crystal & symmetry & method & remark & highest optical phonon frequency at Γ [cm^-1] & measured \\
\hline
fluorite-type MgF2 & Fm-3m & DFT (PBEsol) & without LO-TO splitting & 392 & MgF2 (P42/mnm): highest zone-centre phonon 515 cm⁻¹ (polarized Raman scattering at room temperature) \\